Computed values

Formula; Symmetry; Case; experiment; Theory; Remark; Result
ordered CaS0.5Se0.5; R-3m, No. 166; -0.75% uniaxial strain along [0001]; -; DFT (LDA); -; volume 22.8 Å³/atom
Sr2Ag2PAs; P-6m2; at 1 GPa; -; DFT-HSE06; -; change in volume -1.812 %
Zn3CdMg2Te6; P3m1, No. 156; -; -; DFT-PBEsol; -; elastic Debye temperature 191.4 K
HCl; P63mc; -; HCl (Cmc21): highest zone-centre phonon = 2748 cm⁻¹ (77 K, vibrational spectroscopy); PET-OMat-S (machine-learned potential); without LO-TO splitting; top optical phonon 2843 cm-1